lithiophilite (lithium manganese(II) phosphate)
functional: HSEsol
spin magnetic moment μS on the manganese atom: 4.21 μ_B
measured: ordered moment 4.29 μB (for Mn)